DFT results

According to DFT (r2SCAN), Cs6CdTl6Pb6 (R-3) has a formation energy per atom of -0.24 eV/atom.
According to r2SCAN+rVV10, h-boron nitride has a formation energy per atom of -1.41 eV/atom. When it is measured, the formation enthalpy is -250 kJ/mol, or -1.3 eV/atom (298 K, NIST-JANAF thermochemical tables).